Calculated properties

- wurtzite InP in P63mc: BLYP+D3 volume 27.3 Å³ per atom [measured: InP (F-43m): volume 25.41 Å³/atom (diffraction)]
- cubic barium titanate, under biaxial strain of -1% in the (001) plane: DFT (LDA) volume 12.1 Å³ per atom [measured: unstrained BaTiO3 (Pm-3m): volume 12.89 Å³/atom (diffraction)]
- tetragonal CrB in I41/amd, -0.5% uniaxial strain along [100]: DFT-PBEsol volume 8.1 Å³ per atom [measured: unstrained CrB (Cmcm): volume 8.50 Å³/atom (diffraction)]
- TiSiC2 in P63mc: SevenNet-0 (machine-learned potential) volume 11.8 Å³ per atom
- TiHfCO in R3m: SevenNet-l3i5 (machine-learned potential) volume 11.5 Å³ per atom
- MoW3S8 in Imm2: PET-OMAD-S+D3(BJ) (machine-learned potential) volume 16.5 Å³ per atom
- Eu2Sm9Fe4In9 in Cmmm: PBE+U volume 25.9 Å³ per atom
- hcp Y in P63/mmc, -1.2% biaxial strain in the (0001) plane: DFT-PBEsol volume 30.7 Å³ per atom [measured: unstrained Y (P63/mmc): volume 33.79 Å³/atom (diffraction)]
- Ag2TaNbO6 in P4/m: MACE-MPA-0 (machine-learned potential) volume 12.7 Å³ per atom
- Lu3Fe13C2 in P6/mmm: DFT-PBE volume 12.8 Å³ per atom
- Al3As2Sb in Pm: DFT-PBE volume 25.6 Å³ per atom
- Mn2NiPd in P4/mmm: DFT (r2SCAN) volume 13.5 Å³ per atom
- cesium tetrachlorochromate(II) (Cs2CrCl4) in I4/mmm, under biaxial strain of +1% in the (001) plane: DFT-PBE volume 33.3 Å³ per atom
- CsNaCd8As6 in Pmmm: DFT-PBE volume 27.6 Å³ per atom
- In2GaSb3 in Imm2, -3% uniaxial deformation along [010]: DFT (r2SCAN) volume 32.5 Å³ per atom
- AgPd2Sn in F-43m: MACE-MPA-0 (machine-learned potential) volume 17.4 Å³ per atom
- c-boron phosphide: DFT-PBE volume 11.7 Å³ per atom [measured: volume 11.68 Å³/atom (diffraction)]
- RbLaMoO5 in P4/nmm, at 3 GPa: vdW-DF-C09 volume 15.9 Å³ per atom
- Ag4CuNiSn2 in Pm, +1.6% biaxial strain in the (100) plane: DFT-PBE volume 17.8 Å³ per atom
- KScAg4O4 in I-4m2, at 5 GPa: SevenNet-l3i5 (machine-learned potential) volume 15.1 Å³ per atom
- ZnZr2NiIn in Cmmm, at 2.5 GPa: PET-OMAD-S (machine-learned potential) volume 17.3 Å³ per atom
- InGa6Sb7 in R3m, -1% uniaxial strain along [11-20]: DFT (r2SCAN) volume 29.6 Å³ per atom
- Cd3SeTe2 in P3m1, at 4.5 GPa: PET-MAD-S 1.6 (machine-learned potential) volume 30.2 Å³ per atom
- CuBiBr2I2 in P2/m, at 3 GPa: PBE+D3(BJ) volume 28.6 Å³ per atom
- monoclinic potassium hexachlorostannate, under biaxial strain of +2.4% in the (010) plane: PET-OMat-S (machine-learned potential) volume 31.9 Å³ per atom [measured: unstrained K2SnCl6 (P4/mnc): volume 27.61 Å³/atom (diffraction)]
- ordered TiGa0.75Al0.25 in Pmmm: RPBE volume 16.4 Å³ per atom
- hexagonal boron nitride: r²SCAN+rVV10 volume 8.9 Å³ per atom [measured: volume 9.04 Å³/atom (diffraction)]
- tetragonal SrTiO3 in I4/mcm, -3.6% biaxial strain in the (001) plane: PET-OMat-S (machine-learned potential) volume 11.7 Å³ per atom [measured: unstrained SrTiO3 (I4/mcm): volume 11.84 Å³/atom (diffraction)]
- CuZnPb2O6 in R3: DFT-PBE volume 12.7 Å³ per atom
- Nb2S5 in Cmmm: PET-MAD-S 1.6 (machine-learned potential) volume 24.9 Å³ per atom
- HfZr2TiO8 in Pm, +1% uniaxial deformation along [001]: PET-MAD-S 1.6 (machine-learned potential) volume 19.5 Å³ per atom
- LaNiGa2 in Cmmm, at 9 GPa: PET-OMAD-S (machine-learned potential) volume 17.5 Å³ per atom